Calculated properties

We ran MACE-MPA-0 (machine-learned potential) on GeSi3O8 (space group Immm) and found that its average volume per atom is 8.5 A^3/atom.
We ran GGA-PBEsol on TiOHCl (space group Pmm2) (-1.6% (001) biaxial strain) and found that its net magnetization is 0.23 μB/atom.
When AuBr (space group P42/ncm) is calculated with optB88-vdW, the incompressibility is 21 GPa.
When vacancy-ordered double perovskite cesium tin(IV) chloride (+2% (001) biaxial strain) is calculated with GW (G₀W₀@PBE), the calculated band gap is 5.28 eV. In the lab, unstrained Cs2SnCl6 (cubic vacancy-ordered perovskite, Fm-3m) shows an optical gap of 4.4 eV (powder, optical absorption).
When GeZnSSe (space group Amm2) is calculated with PET-OMat-S (machine-learned potential) (remark: doubtful: it includes the strain energy of another functional's geometry), the E_f is -0.22 eV per atom.
We ran HSE06@PBE on alpha-MoO3 (space group Pnma) and found that its calculated band gap is 3.35 eV. Experimentally, it has a band gap of 3.2 eV (orthorhombic alpha-MoO3).
We ran DFT-LDA on HfVNb2N4 (space group P2/m) (-1.6% (100) biaxial strain) and found that its maximum distance from Hf to its first-shell neighbors is 2.159 Å and its εzz (z normal to the (100) plane) is 1.813 %.
We ran GGA-PBEsol on Mn2Ni4CdGa (space group R-3m) and found that its electronic DOS in a window of about ±0.2 eV centered on the Fermi energy is 0.735 states/eV per atom, its spin polarisation near the Fermi level is -36.98 % and its highest spin magnetic moment among all atomic sites is 3.374 Bohr magnetons.
When Li3SrInTe4 (space group P-43m) is calculated with GGA-PBE, the reciprocal of the direction-averaged inverse hole effective mass is 1.030 m0, the Voigt–Reuss–Hill shear modulus is 8.05 GPa, the Hill-averaged Young's modulus is 21.96 GPa, the c11 is 39.96 GPa and the c12 is 20.17 GPa.
When NbTaCSi (space group P4/mmm) (using the HfTaCSi cell parameters) is calculated with GGA-PBE, the ⟨dNN⟩ is 2.458 Å and the mean distance between the niobium site and the 6 closest atoms is 2.466 Å.
When germanium diselenide (space group P-3m1) is calculated with vdW-DF-cx, the electronic DOS in a window of about ±0.2 eV centered on the Fermi energy is 0.283 states/eV per atom, the mean magnitude of the group velocity on the Fermi surface is 3.596 10⁵ m/s, the Voigt–Reuss–Hill shear modulus is 20.05 GPa, the Hill-averaged Young's modulus is 52.15 GPa, the c11 is 113.1 GPa and the c12 is 38.73 GPa. In experiments on GeSe2 (amorphous), the shear modulus is 10 GPa and the Young's modulus is 27.5 GPa.
When WZ indium(III) arsenide is calculated with GGA-PBEsol, the crystallographic density Dx is 5.588 g/cm³, the ⟨dNN⟩ is 2.634 Å, the a-axis lattice constant is 4.295 Å, the c-axis length is 7.058 Å and the mean distance between the arsenic site and the 4 closest atoms is 2.636 Å. In experiments on it, a = 4.274 Å (wurtzite). In experiments on InAs (cubic, F-43m), the density is 5.67 g/cm³ (298 K).
We ran optB88-vdW on pyrite-type palladium diantimonide and found that its electronic DOS in a window of about ±0.4 eV centered on the Fermi energy is 0.395 states/eV per atom.
We ran PBE+D4 on K2NaGaP2 (space group Ibam) (-1.5% uniaxial strain along [010]) and found that its CBM effective mass is 0.18 m0.
When rock salt barium telluride (space group Fm-3m) (uniaxial strain ∥ [111]: -1.5%) is calculated with GGA-PBEsol, the a-axis lattice constant is 6.958 Å, the crystallographic density Dx is 5.224 g/cm³, the ⟨dNN⟩ is 3.479 Å, the minimum first-shell distance around Te is 3.479 Å, the maximum distance from Te to its first-shell neighbors is 3.479 Å and the mean ε_trans is 0.521 %. In experiments on unstrained BaTe (Fm-3m), the density is 5.13 g/cm³ (298 K). In experiments on unstrained BaTe (rock-salt, Fm-3m), a = 6.99 Å (298 K).
We ran rev-vdW-DF2 on 3R-WS2 (space group R3m) and found that its average volume per atom is 18.0 A^3/atom. Experimentally, it has a volume of 17.74 Å³/atom (diffraction).
We ran r²SCAN on RbLaS2 (space group R-3m) (+2% (0001) biaxial strain) (remark: without LO-TO splitting) and found that its maximum zone-center phonon frequency (no LO-TO splitting) is 230 cm⁻¹.
When ZrTiGe2 (space group Pmmn) (at 6 GPa) is calculated with GGA-PBEsol, the electronic DOS in a window of about ±0.2 eV centered on the Fermi energy is 0.377 states/eV per atom.
We ran MACE-MPA-0 (machine-learned potential) on rutile (titania) and found that its E_f is -3.18 eV per atom. When it is measured, the formation enthalpy is -944 kJ/mol (rutile, 298 K).
We ran PBE+D3(BJ) on SbB2As3 (space group P-6m2) ((0001) biaxial strain, ε∥ = +2%, ε⊥ = 0) and found that its electronic DOS in a window of about ±0.4 eV centered on the Fermi energy is 0.145 states/eV per atom, its total energy per atom referenced to zero strain is 14.05 meV atom⁻¹ and its mean in-plane stress σ∥ (positive = tensile) is 5.263 GPa.
When YLuO3 (space group P3m1) (+1.5% (0001) biaxial strain) is calculated with GGA-PBE (remark: without LO-TO splitting), the maximum zone-center phonon frequency (no LO-TO splitting) is 483 cm⁻¹.
We ran GGA-PBEsol on Ca2BVO6 (space group R3) and found that its E_f is -2.69 eV per atom.
We ran SevenNet-l3i5 (machine-learned potential) on CsBiF4 (space group R-3m) and found that its c44 is 18.07 GPa, its Hill-averaged Poisson ratio is 0.340, its polycrystalline longitudinal sound velocity is 3.373 km s⁻¹, its S-wave velocity of the polycrystalline material is 1.661 km s⁻¹ and its Debye temperature from elastic wave velocities is 203.3 K.
We ran GGA-PBE on HfPtSi (space group F-43m) (using the TiPtSi cell parameters) (remark: without LO-TO splitting) and found that its maximum zone-center phonon frequency (no LO-TO splitting) is 304 cm⁻¹.
We ran optB88-vdW on PbFCl-type BaFBr and found that its average volume per atom is 25.7 A^3/atom. When it is measured, the volume is 25.20 Å³/atom (diffraction).
We ran PET-MAD-S 1.6 (machine-learned potential) on GeSi5N8 (space group I-4) and found that its average volume per atom is 9.8 A^3/atom.
We ran HSE06@PBE on SnSi2O6 (space group C2) (-0.75% (001) biaxial strain) and found that its calculated smallest direct gap is 5.450 eV.
When hedenbergite (CaFeSi2O6) is calculated with GGA-PBEsol, the highest spin magnetic moment among all atomic sites is 3.588 Bohr magnetons.
We ran r²SCAN+D3(BJ) on SnF2Br2 (space group Cmmm) (+2.4% (010) biaxial strain) and found that its CBM effective mass is 0.44 m0.
We ran GGA-PBE on bismuth oxyselenide (space group I4/mmm) and found that its a-axis lattice constant is 3.927 Å, its c-axis length is 12.40 Å, its crystallographic density Dx is 9.186 g/cm³, its ⟨dNN⟩ is 2.538 Å, its minimum first-shell distance around Se is 3.322 Å and its maximum distance from Se to its first-shell neighbors is 3.927 Å. Experimentally, it has a = 3.88, c = 12.16 Å (tetragonal layered).
When fcc copper (+3% [111] uniaxial strain, lateral dimensions fixed) is calculated with GGA-PBEsol (remark: doubtful), the total energy per atom referenced to zero strain is 8.892 meV atom⁻¹.
We ran HSE on Hg2AsCl (space group P3m1) and found that its calculated band gap is 0.00 eV.